CTe₃Se (No. 8) by MS2 -> calculated band gap E_g 0.0 eV
magnesium metasilicate (No. 60) by MACE-MPA-0 (machine-learned potential) -> heat of formation -3.0 eV atom⁻¹; vs observed: formation enthalpy = -3087.9 kJ/mol for Mg2Si2O6 (protoenstatite, 298 K)
Cd₂GeSiN₄ (No. 4) by PBE -> conduction-band effective mass 0.22 mₑ
cubic perovskite HgCsF₃ (No. 221) by PBE -> unit-cell parameter a 4.673 Å, volumetric mass density 6.356 g/cm3, mean nearest-neighbor separation 2.530 Å; vs observed: a = 4.57 Å (diffraction)